Simulation summary

orthorhombic Na3S2Se2V (Fmm2) by OFR2 → calculated smallest direct gap 0.852 eV
wurtzite cadmium(II) sulfide (P63mc) by DD-r²SCANH → calculated smallest direct gap 2.551 eV [experimental value: band gap = 2.42 eV]
monoclinic AlGaIn2P4 (Pm), uniaxial [010] strain of -3%, laterally clamped by DFT-HSE06 → calculated smallest direct gap 1.806 eV, energy relative to the unstrained cell 9.467 meV/atom, uniaxial stress, positive in tension -4.491 GPa
rhombohedral I6Na2PbSr (R3) by DFT-PBEsol → calculated smallest direct gap 3.368 eV
tetragonal PbTiO3 (P4mm), -0.75% uniaxial strain along [110] by DD-RSH-CAM → calculated smallest direct gap 4.281 eV
orthorhombic silicon dioxide (C2221), ε_[001] = +3%, uniaxial by PBEsol0 → calculated smallest direct gap 8.185 eV [experimental value: unstrained SiO2 (P42/mnm): optical gap = 8.75 eV (single crystal, 290 K, optical absorption threshold)]
tetragonal Al2GeN4Zn (I-42m) by DFT-HSE06 → calculated smallest direct gap 4.246 eV
trigonal Al2GaSb3 (P3m1), at 6 GPa by evGW0@r²SCAN → calculated smallest direct gap 1.826 eV
monoclinic Cl4GaSeTa (C2), ε_[100] = -2%, uniaxial by TM → calculated smallest direct gap 1.917 eV
rhombohedral Rb4Sb2Zn (R-3m), using the K4ZnSb2 cell parameters by rMGGAC → calculated smallest direct gap 2.090 eV
GeSi9 (Imm2) by DFT-PBEsol → calculated smallest direct gap 0.644 eV
stannite Cu2ZnGeS4 (I-42m) by HISS → calculated smallest direct gap 2.162 eV [experimental value: band gap = 2.25 eV (stannite, 300 K, direct)]
orthorhombic AsGa3InNP2 (Pmm2), biaxially strained by +1.5% in the (001) plane by GW (G₀W₀@r²SCAN) → calculated smallest direct gap 0.703 eV
rhombohedral CdHfIn2O6 (R3), using the CdIn2GeO6 cell parameters by WC → calculated smallest direct gap 2.498 eV
monoclinic AsLuO6Sr2 (C2/m) by DFT-HSE06 → calculated smallest direct gap 5.577 eV
tetragonal ClF4NO (I4cm), at 3 GPa by DSH → calculated smallest direct gap 6.552 eV
SrAuO2 (C2/m) by DFT-HSE06 → calculated smallest direct gap 3.144 eV
ZnGeN2 (R3m) by HSE06+D3(BJ) → calculated smallest direct gap 0.568 eV [experimental value: ZnGeN2 (orthorhombic, Pna21): band gap = 3.3 eV]
Al4C2SSe (I-4) by PBE0 → calculated smallest direct gap 2.955 eV
tetragonal CdCsLiSe2 (I-4m2), using the CsLiCdS2 cell parameters by DFT-HSE06 → calculated smallest direct gap 2.889 eV
monoclinic AsAu2Cs3PRb (Pm), using the Cs3KAu2AsP cell parameters by DFT-r2SCAN → calculated smallest direct gap 1.131 eV
YScO3 (P21/m), on the lattice of LaScO3 by RS-DDH → calculated smallest direct gap 5.802 eV
KRhSSe (R3m) by DFT-HSE06 → calculated smallest direct gap 2.221 eV
In3GaAs4 (Pmm2) by DFT-HSE06 → calculated smallest direct gap 0.502 eV [experimental value: In0.75Ga0.25As (alloy, F-43m): band gap = 0.57 eV (12 K, band-to-band photoluminescence peak)]
trigonal STe7W4 (P3m1) by DFT-HSE06 (remark: doubtful) → calculated smallest direct gap 0.404 eV
orthorhombic BiCdPSi (I212121), ε_[010] = +2.4%, uniaxial by DFT-HSE06 → calculated smallest direct gap 0.249 eV, energy relative to the unstrained cell 2.719 meV/atom, uniaxial stress, positive in tension 1.449 GPa
orthorhombic titanium orthosilicate (Cmmm), applied [010]–[001] shear of +1.5% by DFT-r2SCAN → calculated smallest direct gap 1.484 eV
Rb5AuI4 (I4/mmm), on the lattice of Cs5AuI4 by HISS → calculated smallest direct gap 3.523 eV
cubic IrSiTa (F-43m), uniaxial [111] strain of -4.5%, laterally clamped by vdW-DF-C09 → calculated smallest direct gap 1.123 eV
monoclinic BaCaCs2Se4Zn (Cm), biaxially strained by +3% in the (010) plane by r²SCAN+D3(BJ)-ATM → calculated smallest direct gap 2.039 eV
monoclinic Cs4GeS6Si (Cm), at 2 GPa by DFT-HSE06 → calculated smallest direct gap 3.781 eV
RbMgSb (P4/nmm), at 1 GPa by DFT-HSE06 → calculated smallest direct gap 1.741 eV